Task: estimate the DFT (PBEsol) result for ScInSi2O7 (space group C2/c, No. 15).
Answer: volume 11.8 Å³ per atom

When LiV2O5 (Cmcm) is measured, the volume is 12.53 Å³/atom (diffraction).
Task: estimate the MACE-MPA-0 (machine-learned potential) result for LiV2O5 (space group Pmmn, No. 59).
Answer: volume 12.6 Å³ per atom

Task: estimate the DFT (PBEsol) result for FePtNi4 (space group P3m1, No. 156) (biaxial ε∥ = -0.5%, (0001) plane).
Answer: volume 11.5 Å³ per atom

As measured, unstrained BaTiO3 (Pm-3m) has a volume of 12.87 Å³/atom (diffraction).
Q: What does DFT (PBEsol) give for cubic BaTiO3 (biaxial ε∥ = -1.2%, (001) plane)?
A: The volume is 12.3 Å³ per atom.

Experimentally, WP2 (C2/m) has a volume of 14.60 Å³/atom (diffraction).
Q: What does DFT (PBE) give for WP2 (space group C2/m)?
A: The volume is 14.8 Å³ per atom.

Task: estimate the DFT (PBEsol) result for In7PAs6 (space group R3, No. 146) (biaxial ε∥ = +1.5%, (11-20) plane).
Answer: volume 28.3 Å³ per atom

Task: estimate the DFT (PBEsol) result for Li2Fe2PAs (space group P4mm) (-0.75% uniaxial strain along [001]).
Answer: volume 13.6 Å³ per atom

Task: estimate the vdW-DF-cx result for LuScSi2O7 (space group C2, No. 5) (pressure: 4 GPa).
Answer: volume 11.7 Å³ per atom

Q: What does PBE+D3(BJ) give for TiMo3S8 (space group P-6m2, No. 187)?
A: The volume is 17.5 Å³ per atom.

Task: estimate the DFT (PBEsol) result for NaLiS2 (space group P-6m2, No. 187).
Answer: volume 19.0 Å³ per atom

Q: What does DFT-LDA give for Y2ScAlO6 (space group P-6m2, No. 187) (biaxial ε∥ = +0.5%, (0001) plane)?
A: The volume is 12.2 Å³ per atom.

Task: estimate the GFN1-xTB (tight binding) result for SnGe (space group C2/m) (+3% biaxial strain in the (010) plane) (remark: doubtful: it relaxed to a cell whose proportions differ from the given one's by over 8%).
Answer: volume 20.9 Å³ per atom

Q: What does DFT-LDA give for TiTaW2 (space group P4/mmm)?
A: The volume is 15.7 Å³ per atom.

Task: estimate the DFT (PBEsol) result for C15 ZrMn2 (space group Fd-3m).
Answer: volume 13.8 Å³ per atom

Task: estimate the PET-OMat-S (machine-learned potential) result for Al5PAs3Sb (space group Imm2, No. 44) (biaxial ε∥ = -1.2%, (001) plane).
Answer: volume 23.9 Å³ per atom

Task: estimate the DFT (PBEsol) result for La2Mn3Ir3Ge4 (space group P2/m, No. 10) (biaxial ε∥ = -1.5%, (001) plane).
Answer: volume 16.5 Å³ per atom

Q: What does DFT (PBE) give for Ag2Hg2Cl3Br (space group Pmm2)?
A: The volume is 27.3 Å³ per atom.

Q: What does DFT-LDA give for LaPd2As2 (space group I4/mmm, No. 139) (biaxial ε∥ = +2%, (001) plane)?
A: The volume is 18.8 Å³ per atom.

Task: estimate the Tersoff (force field) result for SiGe7 (space group Cm, No. 8).
Answer: volume 22.3 Å³ per atom

Task: estimate the DFT (PBEsol) result for Y2MnFeO6 (space group P-6m2, No. 187) (remark: not the ground state).
Answer: volume 12.2 Å³ per atom

As measured, GeTe (Fm-3m) has a volume of 27.16 Å³/atom (diffraction).
Q: What does DFT (r2SCAN) give for α-GeTe (space group R3m, No. 160)?
A: The volume is 27.9 Å³ per atom.

Q: What does DFT (PBE) give for Fe3Ni2 (space group C2/m, No. 12) (-0.75% axial strain in the [001] direction)?
A: The volume is 11.4 Å³ per atom.

Q: What does WC give for KNaH2Te2 (space group Pm, No. 6) (+3.6% axial strain in the [010] direction)?
A: The volume is 26.2 Å³ per atom.

Experiment gives unstrained Cu3PSe4 (Pmn21) a volume of 20.45 Å³/atom (diffraction).
Task: estimate the DFT (r2SCAN) result for enargite-type Cu3PSe4 (biaxial ε∥ = -0.5%, (100) plane).
Answer: volume 20.3 Å³ per atom